DFT results

Calculations on MgCd4Se5 in #82 with HSEsol yield a calculated smallest direct gap of 1.750 eV.
Calculations on RuAsS in P21/c (on the lattice of RuAsSe) with B1WC yield a calculated smallest direct gap of 1.930 eV.
Calculations on Cd3SnSe4 in #121 with HSEsol yield a calculated smallest direct gap of 2.057 eV and a hole mass (harmonic mean over directions) of 0.693 m_e.
With HSE06+D3(BJ), we obtain for GaTe in R3m a calculated smallest direct gap of 1.407 eV. Measurements on GaTe (P63/mmc) find a smallest direct gap of 1.45 eV (film, optical transmission).
Calculations on Cd3Zn5S5Se3 in #156 with r2SCAN0 yield a calculated smallest direct gap of 3.130 eV.
With sX-LDA, we obtain for ZrSi2C3 in Imm2 (-1.5% uniaxial strain along [010]) a calculated smallest direct gap of 0.835 eV.
With M06-2X, we obtain for α-LiIO3 a calculated smallest direct gap of 8.465 eV.
With hybrid DFT (HSE06), we obtain for BaY2ZnSe5 in #140 (at the lattice parameters of BaLa2ZnSe5) a calculated smallest direct gap of 1.560 eV.
Calculations on GaAl3N4 in #115 (under biaxial strain of +2% in the (100) plane) with evGW0@PBEsol yield a calculated smallest direct gap of 4.702 eV. Measurements on GaAl3N4 (alloy, P63mc) find a band gap of 5.2 eV (film, doped, 295 K, photoluminescence).
Calculations on SnZnTe2 in #160 (under 1 GPa pressure) with hybrid DFT (HSE06) yield a calculated smallest direct gap of 0.681 eV.
With DFT (r2SCAN), we obtain for Rb2InH5 in #107 a calculated smallest direct gap of 1.953 eV.
With DD-RSH-CAM, we obtain for HfO2 in Pca21 (+1% biaxial strain in the (100) plane) a calculated smallest direct gap of 7.358 eV. In the lab, unstrained HfO2 (phase not stated) shows a smallest direct gap of 5.9 eV.
Calculations on InAl6P7 in #44 with hybrid DFT (HSE06) yield a calculated smallest direct gap of 2.031 eV and a hole mass (harmonic mean over directions) of 0.435 m_e.
Calculations on W3MoS2Se6 in P3m1 (-0.75% biaxial strain in the (0001) plane) with HISS yield a calculated smallest direct gap of 1.187 eV.
With hybrid DFT (HSE06), we obtain for RbNa2CuSe2 in #107 a calculated smallest direct gap of 3.195 eV and a median energy of the optical transitions of 6.377 eV.
Calculations on rock-salt ZnO in Fm-3m (-1% uniaxial strain along [111]) with DFT (r2SCAN) yield a calculated smallest direct gap of 2.974 eV. In the lab, unstrained ZnO (P63mc) shows a band gap of 3.2 eV (bulk).
With sX-LDA, we obtain for HP3-SiS2 (under biaxial strain of +1.6% in the (100) plane) a calculated smallest direct gap of 3.905 eV.
With PBE0-1/3+SOC, we obtain for Cu2GeSTeSe in #4 a calculated smallest direct gap of 2.200 eV.
Calculations on LiZnBO3 in #2 with hybrid DFT (HSE06) yield a calculated smallest direct gap of 5.785 eV.
Calculations on Cs3Au2Br in #71 (under 3 GPa pressure) with DFT (PBEsol) yield a calculated smallest direct gap of 1.572 eV.
Calculations on Y2ScInN4 in #25 (-2.4% uniaxial deformation along [001]) with hybrid DFT (HSE06) yield a calculated smallest direct gap of 1.785 eV.
With vdW-DF, we obtain for YInSc2Al2N6 in #8 a calculated smallest direct gap of 1.643 eV.
Calculations on CuAl2Se3I in #8 (under 2 GPa pressure) with hybrid DFT (HSE06) yield a calculated smallest direct gap of 2.483 eV.
Calculations on SrNa2SiTe4 in I222 (on the lattice of SrAg2SiTe4) with hybrid DFT (HSE06) yield a calculated smallest direct gap of 1.611 eV.
Calculations on K2NaBi in F-43m (on the lattice of K2NaSb) with hybrid DFT (HSE06) yield a calculated smallest direct gap of 0.705 eV.
With r2SCAN+D3(BJ), we obtain for SiP in #164 (under biaxial strain of -1% in the (0001) plane) a calculated smallest direct gap of 2.291 eV. Measurements on unstrained SiP (Cmc21) find a band gap of 1.71 eV.
With GW (G0W0 from PBE), we obtain for CuGaSeTe in #9 a calculated smallest direct gap of 0.845 eV. Experiment gives CuGaSeTe (I-42d) a band gap of 1.5 eV (film, optical transmittance and reflectance).
With WC, we obtain for Ga3Al3P4As2 in #156 a calculated smallest direct gap of 1.400 eV.
With mBJ, we obtain for Au2Cu2TiS4 in I-42m (on the lattice of Ag2Cu2TiS4) a calculated smallest direct gap of 1.559 eV.
With hybrid DFT (HSE06), we obtain for K3LuBrCl5 in P1 a calculated smallest direct gap of 6.137 eV, a shear modulus (Hill average) of 6.60 GPa, a Young's modulus (Hill average) of 17.23 GPa, a Poisson's ratio (Hill average) of 0.305, a longitudinal speed of sound in a polycrystal of 2.943 km/s and a transverse speed of sound in a polycrystal of 1.558 km/s.
Calculations on Li2PbGeSe4 in #121 with hybrid DFT (HSE06) yield a calculated smallest direct gap of 2.456 eV.
With r2SCAN+D4, we obtain for Li3H3N2 in Pm a calculated smallest direct gap of 2.659 eV.